PdNi3 in I4/mmm, no. 139 was studied in LDA, where its density of states N(E) averaged over approximately E_F ± 0.2 eV equals 1.734 states/eV per atom, its spin polarization near the Fermi level equals -77.53 % and its highest spin moment of any atom equals 0.710 μB.
Within r2SCAN+D3(BJ), SeO2 in P4_2/mnm, no. 136 is found to have a density of states N(E) averaged over approximately E_F ± 0.2 eV of 0.035 states/eV per atom, a polycrystalline shear modulus in the Voigt-Reuss-Hill approximation of 66.18 GPa, a Young's modulus (Voigt–Reuss–Hill average) of 176.7 GPa, a ΔE relative to P1 of 423.1 meV atom⁻¹ and a VRH Poisson's ratio of 0.335.
FePd3B4 in Pmm2 was studied in LDA, where its density of states N(E) averaged over approximately E_F ± 0.2 eV equals 0.426 states/eV per atom, its spin polarization near the Fermi level equals -9.71 % and its highest spin moment of any atom equals 0.660 μB.
VHfCN in R3m, no. 160 (+1.5% uniaxial strain along [1-100]) was studied in r2SCAN, where its density of states N(E) averaged over approximately E_F ± 0.2 eV equals 0.453 states/eV per atom, its mean carrier speed at the Fermi energy equals 3.985 10⁵ m/s, its E_strain equals 3.265 meV atom⁻¹ and its uniaxial tensile stress (negative in compression) equals 6.674 GPa.
Within r2SCAN, Y4Zn3Ga in R-3m, no. 166 is found to have a density of states N(E) averaged over approximately E_F ± 0.2 eV of 0.766 states/eV per atom.
WTa2S2Te4 in P3m1, no. 156 was studied in rMGGAC, where its density of states N(E) averaged over approximately E_F ± 0.2 eV equals 0.762 states/eV per atom.
Within optB88-vdW, LaAuCu2 in Amm2, no. 38 is found to have a density of states N(E) averaged over approximately E_F ± 0.2 eV of 0.491 states/eV per atom.
Within WC, Ti2SiGe in C2/m, no. 12 (+1% biaxial strain in the (100) plane) is found to have a density of states N(E) averaged over approximately E_F ± 0.2 eV of 0.567 states/eV per atom.
InBi3Se2Te4 in Imm2, no. 44 was studied in MS-PBEl, where its density of states N(E) averaged over approximately E_F ± 0.2 eV equals 0.518 states/eV per atom.
Within r2SCAN, V5MoSi2 in P-4m2, no. 115 is found to have a density of states N(E) averaged over approximately E_F ± 0.2 eV of 1.170 states/eV per atom.
Within r2SCAN, BaCrSe3 in Pm-3m, no. 221 (on the lattice of BaMoSe3) is found to have a density of states N(E) averaged over approximately E_F ± 0.2 eV of 0.671 states/eV per atom, a spin polarization near the Fermi level of 32.64 %, a polycrystalline shear modulus in the Voigt-Reuss-Hill approximation of 19.21 GPa, a Young's modulus (Voigt–Reuss–Hill average) of 51.56 GPa, a c11 of 91.04 GPa and a c12 of 36.18 GPa.
Within PBEsol, LuAgP2 in P4/nmm, no. 129 (on the lattice of LuCuP2) is found to have a density of states N(E) averaged over approximately E_F ± 0.2 eV of 0.278 states/eV per atom.
Within PBEsol, ScTa3B4 in Pmm2, no. 25 is found to have a density of states N(E) averaged over approximately E_F ± 0.2 eV of 0.407 states/eV per atom.
Within r2SCAN, VTiAs2 in Pmc21 (on the lattice of VCrAs2) is found to have a density of states N(E) averaged over approximately E_F ± 0.2 eV of 0.661 states/eV per atom, a polycrystalline shear modulus in the Voigt-Reuss-Hill approximation of 104.8 GPa, a Young's modulus (Voigt–Reuss–Hill average) of 267.2 GPa, a VRH Poisson's ratio of 0.275, a polycrystalline longitudinal sound velocity of 6.890 km s⁻¹ and a polycrystalline transverse sound velocity of 3.840 km s⁻¹.
Within HSE06, CoAg2Cu2 in I4/mmm, no. 139 is found to have a density of states N(E) averaged over approximately E_F ± 0.2 eV of 0.230 states/eV per atom, a spin polarization near the Fermi level of -6.00 % and a highest spin moment of any atom of 1.868 μB.
Within LDA, HfPd2NiGe2 in P-4m2, no. 115 is found to have a density of states N(E) averaged over approximately E_F ± 0.2 eV of 0.635 states/eV per atom.
Sn3Te4 in R-3m, no. 166 (+1.5% biaxial strain in the (0001) plane, other dimensions held) was studied in HSE06, where its density of states N(E) averaged over approximately E_F ± 0.2 eV equals 0.182 states/eV per atom.
Within rMS-RPBEl, La2RhIn4Pb2 in I4/mmm, no. 139 (on the lattice of La2RhIn4Ge2) is found to have a density of states N(E) averaged over approximately E_F ± 0.2 eV of 0.357 states/eV per atom.
Within r2SCAN, CrMn2 in Fd-3m is found to have a density of states N(E) averaged over approximately E_F ± 0.2 eV of 1.402 states/eV per atom.
K2NiH4 in I4/mmm, no. 139 was studied in r2SCAN, where its density of states N(E) averaged over approximately E_F ± 0.2 eV equals 0.171 states/eV per atom.
Within OFR2, TiTaPt2AlCu3 in Pmm2, no. 25 (-3% biaxial strain in the (001) plane, other dimensions held) is found to have a density of states N(E) averaged over approximately E_F ± 0.2 eV of 0.604 states/eV per atom.
In experiments on MnCoGe (hexagonal Ni2In-type, P63/mmc), the ordered moment is 2.4 μB (for Mn, NMR). Within r2SCAN, MnCoGe in I4mm, no. 107 (remark: doubtful: it relaxed to a cell whose proportions differ from the given one's by over 8%) is found to have a density of states N(E) averaged over approximately E_F ± 0.2 eV of 0.695 states/eV per atom, a mean carrier speed at the Fermi energy of 3.334 10⁵ m/s, a spin polarization near the Fermi level of -60.03 %, a highest spin moment of any atom of 3.690 μB and an orbital contribution to the magnetic moment of the most magnetic element of 0.019 μB.
Within r2SCAN, YHf2N3 in I4/mmm, no. 139 is found to have a density of states N(E) averaged over approximately E_F ± 0.2 eV of 0.228 states/eV per atom.
Within PBEsol, In5SiS4 in I4/m is found to have a density of states N(E) averaged over approximately E_F ± 0.2 eV of 0.242 states/eV per atom.